Computed values

Cs2CoSe2 (space group Ibam), +0.8% biaxial strain in the (100) plane
functional: PBEsol
remark: not the ground state
volume: 34 Å³ per atom

monoclinic TaSi3C2Ge2 (space group Cm, no. 8)
functional: GFN1-xTB (tight binding)
remark: doubtful: it relaxed to a cell whose proportions differ from the given one's by over 8%
volume: 15 Å³ per atom

Mg3La (space group Fm-3m)
functional: PET-MAD-S 1.6 (machine-learned potential)
volume: 26 Å³ per atom
expt.: volume = 26.16 Å³/atom (diffraction)

monoclinic ordered TiSi0.625Ge0.375 (space group Pm, no. 6), uniaxial strain ∥ [010]: +2%
functional: MACE-MPA-0 (machine-learned potential)
volume: 15 Å³ per atom